{"formula": "CdAg5", "sg": "F-43m", "xc": "HISS", "electronic DOS in a window of about ±0.2 eV centered on the Fermi energy [states/eV per atom]": 0.303}
{"formula": "B1 InP", "xc": "GAM", "electronic DOS in a window of about ±0.2 eV centered on the Fermi energy [states/eV per atom]": 0.583, "average electron speed at the Fermi level [10⁵ m/s]": 6.028, "Drude plasma energy ħω_p averaged over directions [eV]": 5.697, "direction-averaged resistivity scaling figure of merit (ρ0λ) [10⁻¹⁶ Ω m²]": 10.96}
{"formula": "tetragonal MnCuZn6", "sg": "P4/mmm, #123", "xc": "r²SCAN+rVV10", "electronic DOS in a window of about ±0.2 eV centered on the Fermi energy [states/eV per atom]": 0.267, "spin polarization ratio near the Fermi energy [%]": -24.38, "maximum site-projected spin moment [μB]": 3.613}
{"formula": "tetragonal CaSi2Al2", "sg": "P4/nmm, #129", "xc": "BEEF-vdW", "electronic DOS in a window of about ±0.2 eV centered on the Fermi energy [states/eV per atom]": 0.366}
{"formula": "monoclinic MoTa2VC2", "sg": "Pm, #6", "xc": "r²SCAN+SOC", "electronic DOS in a window of about ±0.2 eV centered on the Fermi energy [states/eV per atom]": 0.424}
{"formula": "tetragonal SrZn3Ga", "sg": "I4mm, #107", "xc": "DFT-r2SCAN", "electronic DOS in a window of about ±0.2 eV centered on the Fermi energy [states/eV per atom]": 0.407}
{"formula": "tetragonal Au2In2BiSb", "sg": "P-4m2, #115", "xc": "WC", "electronic DOS in a window of about ±0.2 eV centered on the Fermi energy [states/eV per atom]": 0.380}
{"formula": "orthorhombic Y2Ir2Cu", "sg": "Immm, #71", "case": "uniaxial strain ε = -4.5% along [010]", "xc": "DFT-PBEsol", "electronic DOS in a window of about ±0.2 eV centered on the Fermi energy [states/eV per atom]": 0.735, "E_strained − E_unstrained [meV atom⁻¹]": 18.46, "uniaxial tensile stress (negative in compression) [GPa]": -6.829}
{"formula": "Hf2TiS2Se4", "sg": "P3m1", "case": "-4.5% biaxial strain in the (0001) plane", "xc": "r²SCAN+D3(BJ)", "electronic DOS in a window of about ±0.2 eV centered on the Fermi energy [states/eV per atom]": 0.158, "E_strained − E_unstrained [meV atom⁻¹]": 48.33, "average in-plane stress (tensile positive) [GPa]": -7.941}
{"formula": "monoclinic Co2NiIn3", "sg": "C2/m, #12", "xc": "DFT-HSE06", "electronic DOS in a window of about ±0.2 eV centered on the Fermi energy [states/eV per atom]": 0.302}
{"formula": "hexagonal CoPd5", "sg": "P-62m, #189", "xc": "DFT-r2SCAN", "remark": "doubtful: the run may have ended in a false, metastable or unconverged electronic or spin state", "electronic DOS in a window of about ±0.2 eV centered on the Fermi energy [states/eV per atom]": 1.052, "spin polarization ratio near the Fermi energy [%]": -71.45}
{"formula": "monoclinic HfTa2VC2", "sg": "Pm, #6", "xc": "DFT-PBEsol", "electronic DOS in a window of about ±0.2 eV centered on the Fermi energy [states/eV per atom]": 0.646, "Drude plasma energy ħω_p averaged over directions [eV]": 3.440, "direction-averaged resistivity scaling figure of merit (ρ0λ) [10⁻¹⁶ Ω m²]": 13.23}
{"formula": "hexagonal Hf2Al", "sg": "P6_3/mmc, #194", "case": "at the lattice parameters of Nb2Al", "xc": "vdW-DF-cx", "electronic DOS in a window of about ±0.2 eV centered on the Fermi energy [states/eV per atom]": 0.770}
{"formula": "cubic CoSnSb", "sg": "F-43m, #216", "xc": "WC", "electronic DOS in a window of about ±0.2 eV centered on the Fermi energy [states/eV per atom]": 0.553, "average electron speed at the Fermi level [10⁵ m/s]": 4.469}
{"formula": "cubic Ta2WIr", "sg": "Fm-3m, #225", "xc": "mBEEF", "electronic DOS in a window of about ±0.2 eV centered on the Fermi energy [states/eV per atom]": 0.651, "average electron speed at the Fermi level [10⁵ m/s]": 4.893}
{"formula": "MoAgPt", "sg": "I4mm", "xc": "DFT-r2SCAN", "electronic DOS in a window of about ±0.2 eV centered on the Fermi energy [states/eV per atom]": 0.533, "average electron speed at the Fermi level [10⁵ m/s]": 5.615, "Drude plasma energy ħω_p averaged over directions [eV]": 5.520, "unscreened plasma energy in the basal plane [eV]": 5.922, "direction-averaged resistivity scaling figure of merit (ρ0λ) [10⁻¹⁶ Ω m²]": 10.22, "bulk resistivity × MFP, basal plane [10⁻¹⁶ Ω m²]": 8.874}
{"formula": "orthorhombic W2IrCu", "sg": "Cmmm, #65", "xc": "DFT-HSE06", "electronic DOS in a window of about ±0.2 eV centered on the Fermi energy [states/eV per atom]": 0.435}
{"formula": "hexagonal MoWN2", "sg": "P-6m2, #187", "case": "at the lattice parameters of ZrWN2", "xc": "DFT (LDA)", "electronic DOS in a window of about ±0.2 eV centered on the Fermi energy [states/eV per atom]": 0.789, "average electron speed at the Fermi level [10⁵ m/s]": 4.110}
{"formula": "cubic TaZrMo4", "sg": "F-43m, #216", "case": "at the lattice parameters of HfZrMo4", "xc": "DFT-PBEsol", "electronic DOS in a window of about ±0.2 eV centered on the Fermi energy [states/eV per atom]": 0.665}
{"formula": "D019 Mn3Sn", "xc": "rev-vdW-DF2", "electronic DOS in a window of about ±0.2 eV centered on the Fermi energy [states/eV per atom]": 0.860, "spin polarization ratio near the Fermi energy [%]": -29.72, "maximum site-projected spin moment [μB]": 3.142, "expt.": "ordered moment 3 μB (hexagonal, AB-stacked breathing kagome, for Mn, neutron diffraction)"}
{"formula": "tetragonal Mg2CuSn", "sg": "P4/mmm, #123", "xc": "r²SCAN+SOC", "remark": "doubtful", "electronic DOS in a window of about ±0.2 eV centered on the Fermi energy [states/eV per atom]": 0.310, "average electron speed at the Fermi level [10⁵ m/s]": 10.52}
{"formula": "tetragonal Ta2CuAl", "sg": "I4/mmm, #139", "xc": "DFT-PBEsol", "electronic DOS in a window of about ±0.2 eV centered on the Fermi energy [states/eV per atom]": 0.460, "average electron speed at the Fermi level [10⁵ m/s]": 4.861, "shear modulus (VRH average) [GPa]": 69.83, "E_Hill [GPa]": 185.4, "elastic tensor component C11 [GPa]": 223.3, "elastic tensor component C12 [GPa]": 186.1}
{"formula": "hexagonal TiSe2", "sg": "P6_3mc, #186", "case": "-0.8% isotropic strain within the (0001) plane", "xc": "optB88-vdW", "electronic DOS in a window of about ±0.2 eV centered on the Fermi energy [states/eV per atom]": 0.324, "E_strained − E_unstrained [meV atom⁻¹]": 1.366, "average in-plane stress (tensile positive) [GPa]": -1.039}
{"formula": "orthorhombic VNbP2", "sg": "Pmc2_1, #26", "case": "at the lattice parameters of VWP2", "xc": "DFT-PBEsol", "electronic DOS in a window of about ±0.2 eV centered on the Fermi energy [states/eV per atom]": 0.394}